Simulation summary

body-centered cubic Mo, +2.4% uniaxial strain along [001] by DFT-PBEsol => atomic volume 15.5 A^3/atom; vs experimental value: unstrained Mo (Im-3m): volume 15.58 Å³/atom (diffraction)
In2AsSb (R3m) by DFT-PBEsol => ΔE_f -0.11 eV per atom
monoclinic Ge4Sn4S2Te5Se (P2/m), -1.5% biaxial strain in the (001) plane by DFT-HSE06 => calculated E_g 0.00 eV
tetragonal AgRu (P4/mmm) by vdW-DF2 => calculated E_g 0.00 eV
orthorhombic Ta3Co (Cmcm) by DFT-r2SCAN => calculated E_g 0.00 eV
trigonal BaPb2Te3 (P-3m1), -1% biaxial strain in the (0001) plane by DFT-PBEsol => harmonic mean of the directional hole effective masses 0.243 m_e, median energy of optical excitations 2.802 eV, strain energy per atom 1.202 meV atom⁻¹, ⟨σ_∥⟩ (tension positive) -0.508 GPa
monoclinic HfZr3Se12 (Cm), +3% uniaxial strain along [010], other dimensions held by rVV10 => harmonic mean of the directional hole effective masses 0.522 m_e, strain energy per atom 7.855 meV atom⁻¹, σ_uniaxial (tensile > 0) 3.294 GPa
cubic LiPd2In (Fm-3m) by WC => calculated E_g 0.00 eV
SeO2 (P1) by r2SCANh => calculated E_g 4.51 eV
CrPt3 (I4/mmm), spins 90° spiral by DFT-PBEsol => average nearest-neighbor distance ⟨d_NN⟩ 2.717 angstrom
tetragonal Ba2Zr2N5 (P4/mmm) by SevenNet-0 (machine-learned potential) => C44 41.19 GPa, Voigt-Reuss-Hill Poisson ratio ν_VRH 0.368, v_L (polycrystal) 5.011 km/s, polycrystalline transverse sound velocity 2.291 km/s, Debye temperature from elastic constants 292.1 K
GeH2ClI (Pna21), at 8 GPa by MGGAC => calculated direct band gap 4.153 eV
W3Mo3Ni2 (P4mm), +1.5% shear strain between [001] and [110] by EAM (force field) => strain energy per atom 0.795 meV atom⁻¹, stress in shear 1.076 GPa
orthorhombic Zr2NbFe2 (Immm) by DFT-r2SCAN => min. optical phonon freq. at Γ (imag. as negative) 86.56 cm-1
triclinic AuScBrI3 (P1) by r2SCAN+D3(BJ) => effective mass of electrons 0.46 m_e
rhombohedral PdAuSn6 (R-3) by DFT-HSE06 => ΔE_f -0.10 eV per atom